LDA run on trigonal In3GaSe2S2 in P3m1 finished: volume per atom = 25.4 Å3/atom
WC run on orthorhombic MgZnSeTe in Pmm2, +0.5% biaxial strain in the (001) plane finished: volume per atom = 28.2 Å3/atom
PBE+D3(BJ) run on rhombohedral indium monosulfide (InS) in R3m finished: volume per atom = 25.9 Å3/atom [expt.: InS (Pnnm): volume = 23.29 Å³/atom (diffraction)]
LDA run on trigonal ReMoSSe3 in P3m1 finished: volume per atom = 18.3 Å3/atom
MACE-MPA-0 (machine-learned potential) run on monoclinic yttrium tantalate (YTaO4) in C2/m finished: volume per atom = 15.7 Å3/atom [expt.: YTaO4 (P2/c): volume = 12.21 Å³/atom (diffraction)]
non-SCC DFTB (tight binding) run on orthorhombic tridymite (silicon dioxide) in C2221, -1% biaxial strain in the (001) plane finished: volume per atom = 13.6 Å3/atom [expt.: unstrained SiO2 (C2221): volume = 15.08 Å³/atom (diffraction)]
PBE run on rhombohedral Mo3N2 in R3m finished: volume per atom = 11.3 Å3/atom
PET-MAD-S 1.6 (machine-learned potential) run on trigonal Si2CGe in P3m1 finished: volume per atom = 15.1 Å3/atom
rev-vdW-DF2 run on GaB3N2As2 in Pmm2 finished: volume per atom = 15.0 Å3/atom
PBE run on tetragonal GeZr3O8 in I4/mmm finished: volume per atom = 10.8 Å3/atom [expt.: GeZr3O8 (I-42m): volume = 10.91 Å³/atom (diffraction)]
optB88-vdW run on cubic hafnia in Fm-3m finished: volume per atom = 10.7 Å3/atom [expt.: volume = 11.15 Å³/atom (diffraction)]
MACE-MPA-0 (machine-learned potential) run on NbFeCo3Cu3 in P-4m2 finished: volume per atom = 12.2 Å3/atom
PBE run on trigonal HgZn3S4 in P3m1, +0.75% biaxial strain in the (0001) plane finished: volume per atom = 22.0 Å3/atom
EAM (force field) run on tetragonal FePt2Ni5 in P4/mmm, +1.5% biaxial strain in the (001) plane finished: volume per atom = 11.6 Å3/atom
PBE run on monoclinic NbHfGa6 in C2/m finished: volume per atom = 16.8 Å3/atom
GFN1-xTB (tight binding) run on 2H-tungsten diselenide finished: volume per atom = 18.8 Å3/atom [expt.: volume = 20.26 Å³/atom (diffraction)]
PET-MAD-S 1.6 (machine-learned potential) run on tetragonal CdAg3 in I4/mmm finished: volume per atom = 18.1 Å3/atom
PBE+U run on triclinic Ag3VIrO5 in P1 finished: volume per atom = 13.7 Å3/atom
LAK run on rhombohedral Al2AsSb in R3m, +2.4% biaxial strain in the (10-10) plane finished: volume per atom = 28.0 Å3/atom
SevenNet-l3i5 (machine-learned potential) run on orthorhombic Cs2ZrPAs in Immm (remark: doubtful: it relaxed to a cell whose proportions differ from the given one's by over 8%) finished: volume per atom = 44.2 Å3/atom
PBE run on bct silicon in I4/mmm finished: volume per atom = 21.6 Å3/atom [expt.: Si (Fd-3m): volume = 20.02 Å³/atom (298 K, diffraction)]
MACE-MPA-0 (machine-learned potential) run on orthorhombic LaZrNO2 in Pmma finished: volume per atom = 14.7 Å3/atom
LDA run on rhombohedral Sn2GeSi2 in R3m, +2% biaxial strain in the (0001) plane finished: volume per atom = 25.9 Å3/atom
PBEsol run on orthorhombic HfWTi2O8 in Pmm2, +1.5% biaxial strain in the (001) plane finished: volume per atom = 17.4 Å3/atom